First-principles data

Q: What does rev-vdW-DF2 give for a two-dimensional structure of lead(II) oxide (space group Pmn2<sub>1</sub>) (4-layer-thick film)?
A: The ionization potential (IP) is 4.76 eV.

Task: estimate the DFT (PBEsol) result for a neutral Zn-on-Mg antisite in MgZn2S3 (space group P3m1) (24-atom cell).
Answer: mean outward displacement of first-shell atoms from the defect site -0.080 Å and largest atomic shift in the host crystal 0.105 Å

Q: What does DFT (PBEsol) give for rock-salt BaS (space group Fm-3m)?
A: The hole eff. mass (directional harmonic avg.) is 0.548 m_e.

Task: estimate the DFT (PBEsol) result for a (11-20) slab of ordered In<sub>0.8</sub>Al<sub>0.2</sub>P<sub>0.8</sub>As<sub>0.2</sub> (space group R3m) (6.2 Å slab).
Answer: ionization potential (IP) 5.28 eV

Q: What does DFT (PBEsol) give for a (11-20) slab of Ga2 Y1 (space group P6/mmm) (4.2 Å slab) (remark: doubtful)?
A: The electronic density of states near the Fermi level (within about 0.2 eV) is 0.917 states/eV per atom.

Task: estimate the DFT-LDA result for a (11-20) slab of C1 Ge1 Si2 (space group R3m) (6.7 Å slab).
Answer: WF 4.64 eV

Task: estimate the PBE+D3(BJ) result for ordered Ga<sub>0.8</sub>Al<sub>0.1</sub>In<sub>0.1</sub>As (space group P-4).
Answer: electron band mass 0.03 m_e

Q: What does DFT (PBEsol) give for a (10-10) slab of hexagonal-diamond germanium (space group P6<sub>3</sub>/mmc) (H-terminated 10.4 Å slab)?
A: The ionization potential (IP) is 4.28 eV.

When Al2O3 (phase not stated) is measured, the mean surface energy is 0.9 J/m².
Task: estimate the rigid-ion Morse (force field) result for a (110) slab of θ-alumina (space group C2/m) (11.3 Å slab).
Answer: surface energy γ 2.98 J/m2

Task: estimate the PET-OMAD-S (machine-learned potential) result for Ag1 Cu1 In4 (space group I422).
Answer: wavenumber of the lowest-lying optical phonon at the Brillouin zone centre (negative if imaginary) 59.32 cm^-1

Q: What does DFT (PBEsol) give for Cd1 Mg2 O6 Zn3 (space group Cm)?
A: The ΔH<sub>f</sub> is -1.81 eV/atom.

Task: estimate the DFT-LDA result for the (010) surface of Pb2ZrTiO6 (space group Amm2) (8.0 Å film) (remark: doubtful: it includes the strain energy of another functional's geometry).
Answer: surface energy γ 1.06 J/m2

In the lab, the (10-10) surface of Ru (P63/mmc) shows a work function of 4.6 eV (single crystal, (10-10) face, recommended from several methods).
Q: What does DFT-LDA give for a (10-10) slab of hexagonal close-packed ruthenium (11.6 Å slab)?
A: The WF is 5.15 eV.

Q: What does DFT (PBEsol) give for a (0001) slab of rhombohedral lanthanum oxyfluoride (space group R-3m) (20.1 Å slab)?
A: The E<sub>vac</sub> − E<sub>CBM</sub> is 1.60 eV.

Q: What does PET-OMat-S+D3(BJ) (machine-learned potential) give for BaSbBr (space group Fdd2)?
A: The B<sub>0</sub> is 26 GPa.

In the lab, GeS0.5Se0.5 (alloy, Pnma) shows a band gap of 1.38 eV (polarised absorption and photoreflectance).
Q: What does hybrid DFT (HSE06) give for ordered GeS<sub>0.5</sub>Se<sub>0.5</sub> (space group Pmc2<sub>1</sub>) (remark: doubtful: the k-mesh, or the interpolation on it, may be too coarse)?
A: The computed band gap is 1.74 eV.